Task: estimate the DD-RSH-CAM result for A-type La2O3 (ε_[11-20] = +3%, uniaxial).
Answer: theoretical smallest direct gap 6.615 eV
Experiment gives La2O3 (C-form, Ia-3) an optical gap of 5.6 eV (film, onset of strong absorption, UV absorption edge).

Q: What does DD-RSH-CAM give for AlB4N5 [I-4]?
A: The theoretical smallest direct gap is 6.917 eV.

Q: What does r2SCAN give for Bi2Se5 [Fdd2]?
A: The theoretical smallest direct gap is 0.572 eV.

Q: What does GW (G0W0 from HSE06) give for Ca4LaB3O10 [Cm] (2.5 GPa)?
A: The theoretical smallest direct gap is 7.038 eV.

Task: estimate the PBEsol result for HfSe2 [Pbca].
Answer: theoretical smallest direct gap 0.636 eV
As measured, HfSe2 (1T, P-3m1) has a smallest direct gap of 2.02 eV (reflectivity).

Q: What does GW (G0W0 from PBE) give for MgZnO2 [P-6m2]?
A: The theoretical smallest direct gap is 3.777 eV.
Experiment gives MgZnO2 (alloy, P63mc) a band gap of 4.5 eV (film).

Q: What does HSE06 give for CuAlSTe [I212121]?
A: The theoretical smallest direct gap is 1.774 eV.

Q: What does r2SCAN give for InGa5As6 [P31m] (ε_[11-20] = -3%, uniaxial)?
A: The theoretical smallest direct gap is 0.616 eV.